Simulation summary

Crystal; Space group; Case; Method; Remark; Result; measured
half-Heusler AuErPb; -; -; r²SCAN; 4f moments left out; net spin moment 0.00 μB per atom; -
GeTe2; P21/c; -; r²SCAN+rVV10; -; calculated band gap 0.85 eV; GeTe2 (phase not stated): optical gap 0.82 eV (film, annealed at 100 °C, partly crystallised, Tauc plot)
PbTl5; Cmmm; (110) slab; r²SCAN; -; surface formation energy 0.37 J/m^2; -
Ca7O88Ta32Zn; P312; NM calculation; r²SCAN; -; "theoretical density 7.63 g/cm3; E_coh 7.24 eV atom⁻¹"; -
La3O6Sc; R-3; -; HSE; -; calculated band gap 5.63 eV; -
Hg2Te3Zn; Cc; -; the study of doping limits (r²SCAN, against HSE06's band edges); -; "E_CBM − E_pin for n-type doping -0.37 eV; p-type Fermi level limit above E_v -0.32 eV"; -
Al8N3Zr12; R32; -; r²SCAN; the magnetic order is undecided; net spin moment 0.07 μB per atom; -
CsF3In; Fm-3m; (111) slab; r²SCAN; -; surface formation energy 0.10 J/m^2; -
Nd4PTe3; Cmmm; -; r²SCAN; -; "theoretical density 6.71 g/cm3; energy relative to competing phases 12 meV/atom; DOS at E_F 0.39 per eV per atom"; -
NaLi7Mg48Sc8O64; I4/mmm; -; r²SCAN; -; net spin moment 0.00 μB per atom; -
Co4Ga3Ge; R3; (21-31) slab; RPBE; -; RPBE-calculated oxygen adsorption energy ΔE_O* 0.133 eV; -
MnZrO3; R3c; (02-21) surface; r²SCAN+U; -; surface formation energy 1.59 J/m^2; -
PtTl; P63/mmc; -; r²SCAN; -; "theoretical density 15.24 g/cm3; energy relative to competing phases -43 meV/atom; E_coh 4.07 eV atom⁻¹; DOS at E_F 0.30 per eV per atom"; -
PRhS; P213; -; r²SCAN+rVV10; -; volume per atom 15.0 A^3/atom; -
Li7Sr3; P4/mbm; NM calculation; r²SCAN+rVV10; -; "theoretical density 1.62 g/cm3; E_coh 1.71 eV atom⁻¹; DOS at E_F 0.659 per eV per atom"; -
GaRhTa; P63/mmc; -; r²SCAN; -; volume per atom 15.1 A^3/atom; -
Pt3Ti2; Cmcm; -; r²SCAN; -; bulk modulus B_0 204 GPa; -
W2Co21B6; Fm-3m; -; r²SCAN; -; calculated band gap 0.00 eV; -
AsGeNi5; P63cm; -; r²SCAN; -; net spin moment 0.00 μB per atom; -
RuSi4P4; P1; -; HSE; -; "calculated smallest direct gap 2.42 eV; calculated electronic band gap E_g with SOC included 2.21 eV"; band gap 1.9 eV (powder, diffuse reflectance)
BaCuFeO5Y; P4mm; -; r²SCAN; -; "shear modulus μ 66 GPa; Young's modulus (Y) 168 GPa"; -
BaNb7O9; P4/mmm; phosphorus at an interstitial site; r²SCAN; -; "binding energy of a single interstitial P atom -2.15 eV; excess volume of the cell with one added P atom over the pristine cell 19.1 Å^3; net cell magnetic moment change ΔM for one added P atom 0.44 Bohr magnetons"; -
SnTa8; I4/mmm; (210) slab; r²SCAN; -; surface formation energy 2.29 J/m^2; -
PdRh2Se4; C2/m; neutral Se vacancy, Se-rich; r²SCAN+rVV10; -; formation energy E_f 1.70 eV; -